Hf2SnO6 (space group P-3m1) was studied in r2SCAN, where its calculated band gap E_g equals 3.25 eV. Ag2CuSn (space group P3m1) (pressure: 7.5 GPa) was studied in r2SCAN, where its volume equals 16.8 Å3/atom. In3Al (space group I4/mmm) was studied in revTPSS, where its DOS within ~0.2 eV of E_F equals 0.408 states/eV per atom and its ⟨v_F⟩ equals 12.25 10⁵ m/s. An atomically thin sheet of Mo3S5Se was studied in PBE (remark: doubtful), where its E_vac − E_CBM equals 3.80 eV. Sc2InGaSe6 (space group P-6m2) was studied in PBE (remark: doubtful: it includes the strain energy of another functional's geometry), where its formation energy equals -0.91 eV per atom. Mg2ZnCdO4 (space group P-4m2) was studied in PBE+D3 (remark: doubtful), where its reciprocal of the direction-averaged inverse hole effective mass equals 0.743 m₀. Within HSE06@PBE, In3Ga2AlN6 (space group P3m1) is found to have a calculated E_g^dir of 1.062 eV. Within PBEsol, ordered Ge0.5Si0.5O2 (space group C222_1) (biaxially strained by +2% in the (001) plane) is found to have a longest Ge–neighbour distance in the first coordination sphere of 1.745 Å and an out-of-plane strain ε_⊥ for the (001) orientation of -0.171 %. Within HSEsol, w-BN (space group P63mc) is found to have a calculated E_g^dir of 9.902 eV. As measured, BN (hexagonal (layered), P63/mmc) has a smallest direct gap of 6.42 eV (film, 300 K, photocurrent excitation spectroscopy). Within PBE+U, KCoInF6 (space group Imma) is found to have a volume of 17.9 Å3/atom. Within SevenNet-0 (machine-learned potential), MnS (space group Fm-3m) (remark: without LO-TO splitting) is found to have a top zone-centre optical mode of 159 cm^-1. As measured, MnS (rock salt, Fm-3m) has a highest zone-centre phonon of 185 cm⁻¹ (infrared reflectance). Within LDA (VWN), SnSbF (space group P-6m2) (pressure: 8 GPa) is found to have a calculated band gap E_g of 0.00 eV. Within SevenNet-0 (machine-learned potential), MgSnN2 (space group R3m) is found to have a formation energy of -0.27 eV per atom. Within PBEsol, Hf2ZrNbSi4 (space group Pmm2) is found to have a volume of 16.9 Å3/atom. Within LDA, WC-type NbN (biaxially strained by -1.6% in the (10-10) plane) is found to have a calculated band gap E_g of 0.00 eV. In experiments on unstrained NbN (phase not stated), the band gap is 0 eV (a metal, no gap). Within PET-MAD-S 1.6 (machine-learned potential), GaBAsSb (space group P3m1) (remark: doubtful: it relaxed to a cell whose proportions differ from the given one's by over 8%) is found to have a volume of 21.1 Å3/atom. NiMn (space group Amm2) (pressure: 5 GPa) was studied in r²SCAN+rVV10, where its DOS within ~0.4 eV of E_F equals 0.905 states/eV per atom and its largest single-site spin moment (m_max) equals 3.105 Bohr magnetons. Pb3HgS2Se2 (space group Cm) was studied in PBE, where its reciprocal of the direction-averaged inverse hole effective mass equals 0.523 m₀. Re2SSeTe2 (space group P3m1) was studied in rev-vdW-DF2, where its crystallographic density D_x equals 9.377 g cm⁻³, its avg. NN distance r_NN equals 2.581 Å, its lattice parameter along the a axis equals 3.392 Å, its unit cell dimension c equals 13.13 Å and its Re-site bond length averaged over the 6 nearest neighbours equals 2.595 Å. Within r²SCAN+D4, Tl2Ga2Se3Te (space group P3m1) (remark: doubtful: it includes the strain energy of another functional's geometry) is found to have a formation energy of -0.36 eV per atom. In2GaAlO6 (space group R3) (pressure: 4 GPa) was studied in PBEsol, where its reciprocal of the direction-averaged inverse hole effective mass equals 1.899 m₀. Hg2Zn5S6Te (space group R3m) (+2% biaxial strain in the (0001) plane, other dimensions held) was studied in LDA, where its ΔE vs. the undeformed cell equals 8.136 meV per atom and its avg. in-plane stress (+ = tension) equals 2.876 GPa. Within PBE, ordered Ge0.75Si0.25 (space group P-3m1) (+1.6% [0001] uniaxial strain) (remark: without LO-TO splitting) is found to have a top zone-centre optical mode of 381 cm^-1. Within MACE-MPA-0 (machine-learned potential), an atomically thin sheet of H2FeO2 (-0.5% equibiaxial in-plane strain) is found to have a lowest optical phonon frequency at Γ (imaginary shown as negative) of 188.0 cm^-1.